B2 ScCu (Pm-3m) / PBE0 / mean atomic volume 17 Å³/atom; vs experimental value: volume 17.26 Å³/atom (diffraction)